1. trigonal ordered GaTe0.5Se0.5 (space group P-3m1): HSE06@PBE calculated E_g 1.00 eV [experiment: GaTe0.5Se0.5 (alloy, monoclinic, C2/m): band gap 1.8 eV (nanostructure, photoluminescence)]
2. orthorhombic MgCuP (space group Pnma), neutral P_Cu, 24-atom cell, chemical potentials of the pure elements: PET-OMat-S (machine-learned potential) formation energy E_f 2.37 eV
3. rhombohedral TlYS2 (space group R-3m), (11-20) face, thickness t = 5.9 Å: HSE06@PBE calculated minimum direct energy gap 2.119 eV
4. triclinic ordered Al0.375In0.125Ga0.5Sb (space group P1): PBEsol formation energy -0.09 eV/atom
5. rhombohedral Sb2Te3 (space group R-3m), two-dimensional crystal, N = 3 layers: HSE06 calculated minimum direct energy gap 0.416 eV
6. C11b NbSi2 (space group I4/mmm), (001) surface, 16.4 Å film: PBEsol γ_surf 1.94 J m-2
7. CaCdZn (space group Ima2): PBE volume per atom 24.0 Å3/atom
8. WMoAs2I2 (space group Pm): PBE+D3(BJ) volume per atom 22.4 Å3/atom